Calculated properties

MnLa2SrS5 [I4/mcm, No. 140] by DFT (r2SCAN) => mass density 4.46 g/cm3, E_coh 5.22 eV per atom
beryllium arsenide [P4_2/nmc, No. 137] by diffusion Monte Carlo on cohesion (with LDA's fixed nodes, against r²SCAN) => DMC correction to E_coh -0.30 eV per atom
Fe3O10S2 [P-1, No. 2] by r²SCAN+U => mass density 3.74 g/cm3
AgCs2P [Cmcm, No. 63] by hybrid DFT (HSE06) => E_form -0.33 eV per atom
manganese monoselenide [P-3m1, No. 164] by hybrid DFT (HSE06) => calculated Eg 2.75 eV [measured: MnSe (NaCl type, Fm-3m): band gap = 2.5 eV]
HfMgLi2O4 [I-4m2, No. 119] by DD-r²SCANH with spin-orbit coupling => smallest vertical gap relative to the band gap Eg, both from DD-r2SCANH 0.19 eV
Ni4MnMg [F-43m, No. 216] by DFT (r2SCAN) => mean atomic volume 12.4 Å^3/atom
ReTiLaKO6 [C2/m, No. 12] by DFT (r2SCAN) => largest local moment 1.20 μB, μ_0M_s 0.00 T, energy by which FM order is favored over the best competing order -144 meV per magnetic atom
Ni2YBP2 [I4/mmm, No. 139] by DFT (r2SCAN) => calculated Eg 0.00 eV
BeB7 [Cm, No. 8] by DFT (r2SCAN) => mass density 2.40 g/cm3, formation energy with respect to competing phases -52 meV atom⁻¹, E_coh 5.98 eV per atom
half-Heusler IrTiSb by the RPA on formation and cohesion (on PBE's orbitals) => formation energy in the random phase approximation -0.85 eV per atom, atomisation energy per atom within the random phase approximation (RPA) 5.56 eV per atom
Tl2MoO4 [R3] by r²SCANh => calculated Eg 4.53 eV
ZnHgMg2Po4 [I-4, No. 82] by hybrid DFT (HSE06) => calculated smallest valence-to-conduction band separation at the same k-point 0.72 eV
Mo4Al17S32 [R3m, No. 160], compare: mixture by DFT (PBEsol) => V0 (PBEsol) 17.94 Å^3/atom, PBEsol formation energy -1.059 eV per atom, PBEsol max. site moment 0.14 μB
Nb2Er3B10 [P6/mmm, No. 191] by DFT (PBE) => shear modulus 208 GPa, tensile modulus 472 GPa
FeNiF6 [P2_1/c, No. 14] by DFT (r2SCAN) => total magnetic moment per atom 0.00 μ_B/atom
VO [Amm2] by r²SCAN+U => mean atomic volume 10.1 Å^3/atom [measured: VO (Fm-3m): volume = 8.57 Å³/atom (diffraction)]
Cs2HgSiF6 [Fm-3m] by DFT (r2SCAN) => mass density 4.95 g/cm3, formation energy with respect to competing phases 72 meV atom⁻¹, E_coh 4.19 eV per atom
V2MgH7 [I4/mmm, No. 139], no spin by DFT (r2SCAN) => mass density 3.64 g/cm3, E_coh 2.88 eV per atom, electronic density of states at the Fermi level N(EF) 0.25 per eV per atom
AlCu3K3F12 [R-3m, No. 166] by DFT (r2SCAN) => largest local moment 0.72 μB, μ_0M_s 0.00 T, energy by which FM order is favored over the best competing order -49 meV per magnetic atom
Ni3Hg2S2 [I213] by DFT (r2SCAN) (remark: the magnetic order is undecided) => total magnetic moment per atom 0.10 μ_B/atom
Ni9Fe3Li2SiP6 [P-6, No. 174] by DFT (r2SCAN) => total magnetic moment per atom 0.30 μ_B/atom
Cu2Ge2Te3 [R-3m, No. 166] by DFT (r2SCAN) => mass density 6.65 g/cm3, formation energy with respect to competing phases 136 meV atom⁻¹, E_coh 3.17 eV per atom
Th5Bi2S13 [P-3m1, No. 164] by r²SCAN+rVV10 => mass density 5.71 g/cm3, formation energy with respect to competing phases 171 meV atom⁻¹, E_coh 5.53 eV per atom